Zn3NbN4 in No. 215 by PBEsol, Reuss's bound at 300 K -> Reuss lower bound on the bulk modulus at T = 300 K from GGA-PBEsol 149.1 GPa
BaTa2O6 (barium metatantalate) in No. 162 by PBEsol, Reuss's bound at 300 K -> Reuss lower bound on the bulk modulus at T = 300 K from GGA-PBEsol 80.7 GPa
211 MAX phase chromium aluminum carbide by PBEsol, Reuss's bound at 300 K -> Reuss lower bound on the bulk modulus at T = 300 K from GGA-PBEsol 192.6 GPa [experimental value: bulk modulus = 165 GPa (MAX phase)]
LaTh3 in No. 221 by PBEsol, Reuss's bound at 300 K -> Reuss lower bound on the bulk modulus at T = 300 K from GGA-PBEsol 47.9 GPa
hübnerite (manganese tungstate) by PBEsol, Reuss's bound at 300 K -> Reuss lower bound on the bulk modulus at T = 300 K from GGA-PBEsol 126.1 GPa [experimental value: bulk modulus = 131 GPa (single crystal, high-pressure single-crystal diffraction of Macavei and Schulz)]
AcPdSn in Pnma by PBEsol, Reuss's bound at 300 K -> Reuss lower bound on the bulk modulus at T = 300 K from GGA-PBEsol 72.9 GPa
DyPd2Sn in P63/mmc by PBEsol, Reuss's bound at 300 K -> Reuss lower bound on the bulk modulus at T = 300 K from GGA-PBEsol 115.2 GPa
Na3TmHg2Pb2 in No. 224 by PBEsol, Reuss's bound at 300 K -> Reuss lower bound on the bulk modulus at T = 300 K from GGA-PBEsol 34.8 GPa